Simulation summary

a Pourbaix diagram (r²SCAN, with tabulated energies of ions and oxides) run on ordered AuGa1.5Al0.5 [#129], pH: 7 finished: energy above the Pourbaix hull at pH = 7 and E = 1.23 V = 3.68 eV per atom, atomic fraction lost to dissolution or gas evolution at pH 7 and 1.23 V (excluding O and H) = 0.00 %, volume ratio of oxygen-containing solid products to the parent phase at pH 7 and 1.23 V = 1.1